First-principles data

* lutetium(III) sulfide (No. 62), uniaxial [001] strain of -1%: HSE06 theoretical band gap Eg 1.51 eV; vs measured: unstrained Lu2S3 (R-3c): band gap = 3.44 eV (295 K, optical absorption edge)